PBE+D3(BJ) gives an isolated sheet of MoWAs₂I₂ in Pm (2L) (remark: doubtful) an electron work function of 3.20 eV. Experimentally, bulk Au0.5Pt0.5 (alloy) has a band gap of 0 eV (metallic, no gap). PBE gives AuPt(101̄0) in R3̄m (4.9 Å thick film) a calculated energy gap of 0.00 eV. PBE predicts that zircon-type ZrSiO₄(110) (9.4 Å thick film) has a calculated smallest direct gap of 4.322 eV. PBE+D3(BJ) predicts that ScSbSeTe₂ in R3m has a V/N of 27.7 Å³ per atom. LDA gives MoBiN₃ in P4mm a V/N of 13.7 Å³ per atom. PBEsol gives Al₂NiCo(110) in P4/mmm (6.1 Å thick film) a magnetic moment of 0.00 μB per atom. r2SCAN gives MoWN₂ in P3m1 (remark: doubtful) a Fermi-surface average of vF of 3.434 10⁵ m/s. As measured, SiO2 (phase not stated) has a mean surface energy of 0.307 J/m² (silica). CHGNet 0.3.0 (machine-learned potential) gives the (110) surface plane of SiO₂ (silica) in I4̄ (18.8 Å thick film) a surface energy of 1.58 J/m^2. In experiments on PbSe (Fm-3m), the electron affinity is 4.2 eV. rev-vdW-DF2 gives an isolated sheet of PbSe (lead selenide) in Cmcm (3L) an EA of 3.67 eV. PBE+D2 gives MoSTe in Cm a calculated smallest direct gap of 0.997 eV. PBE gives CuPt-ordered In₂SbAs a V/N of 33.0 Å³ per atom. HSE06@PBE gives AlGa₂InO₆ in Cm a calculated energy gap of 3.98 eV. PBEsol predicts that a neutral Si antisite on the W site in MoW₂Si₆ in Fmmm (27-site supercell, all Δμ = 0 relative to the elemental phases) has a defect formation enthalpy ΔHf of 4.50 eV. rev-vdW-DF2 gives a sheet of α-Hg2MoO4 in C2/c (2 layers) an energy of cleavage of 0.55 J/m^2. In the lab, Fe (Fm-3m) shows a volume of 11.58 Å³/atom (diffraction). MEAM (force field) gives Fe (iron) in Fm3̄m a V/N of 11.8 Å³ per atom. Experiment gives TiO2 (phase not stated) an ionisation energy of 7.3 eV. HSE03 predicts that titanium dioxide-II(100) in Pbcn (9.2 Å thick film) has an E_vac − E_VBM of 8.67 eV. PBEsol gives Hg₅S₃Se₂ in R3m an E_f of -0.18 eV per atom. PBEsol predicts that Mo substituting for In in InAlO3 in R32 (1 in 8) has a lattice constant a of 5.183 angstrom, a length of lattice vector c of 13.57 angstrom, a ⟨dNN⟩ (dopant site, 6-fold coordination) of 2.118 angstrom and a relative change in mean atomic volume of -0.632 %. PBE gives rutile magnesium fluoride(100) (7.0 Å thick film) an average distance from each atom to its closest neighbor of 1.956 angstrom, a film thickness (nucleus to nucleus) of 6.672 angstrom and a shortest interatomic distance d_min of 1.919 angstrom. PBE gives MnP-type palladium monogermanide(001) (12.7 Å thick film) an electron work function of 4.46 eV. BLYP gives Si on a lattice site in simple cubic germanium in Pm3̄m (sublattice concentration 1/32) a near-Fermi-level density of states (DOS, window half-width ≈ 0.4 eV) of 0.453 states/eV per atom. PBE+D3(BJ) predicts that Sn₂S₃Se in Cm has a lattice constant a of 13.37 angstrom, a b lattice parameter of 3.706 angstrom, a length of lattice vector c of 6.411 angstrom, a ρ_calc of 4.910 g cm⁻³, an average distance from each atom to its closest neighbor of 2.602 angstrom and a β angle of the conventional unit cell of 118.5 deg. RPBE gives an isolated sheet of 2H-lead(II) iodide (2L) an EA of 3.61 eV. PBE gives CdCaF₄(100) in Pmmn (7.8 Å thick film) an E_vac − E_VBM of 7.05 eV.